Simulation summary

Q: What does HSEsol give for the (100) surface of rutile TiO2 in P42/mnm (11.5 Å film)?
A: The ionisation energy is 8.74 eV.
In experiments on TiO2 (P42/mnm), the ionisation energy is 7.36 eV (single crystal, (001) face, photoelectron spectroscopy).